compound	symmetry	method	volume [Å3/atom]	experiment
Ga2Al2SiGeO10	P1	MACE-MPA-0 (machine-learned potential)	12	-
ilmenite-type lithium metaniobate	-	r2SCAN+rVV10	11	volume 11.26 Å³/atom (diffraction)
double perovskite Sr2LiReO6	Fm-3m	GGA-PBE	13	-
Cu2HgZn	Pmmm	PET-MAD-S 1.6 (machine-learned potential)	14	-
ZrTiSi2	Pmn2_1	MACE-MPA-0 (machine-learned potential)	16	-
CoNiSi4	R-3m	GGA-PBE	13	-
PdIr	R-3m	PET-MAD-S 1.6 (machine-learned potential)	15	-
SnGeSi6O16	C2	rigid-ion Morse (force field)	15	-
ZrV2Si6	C222	MACE-MPA-0 (machine-learned potential)	14	-
MgZn	Amm2	PET-MAD-S 1.6 (machine-learned potential)	18	-
MnFeNi2	P4mm	MEAM (force field)	12	-
Al5GaAs4Sb2	P1	GGA-PBE	26	-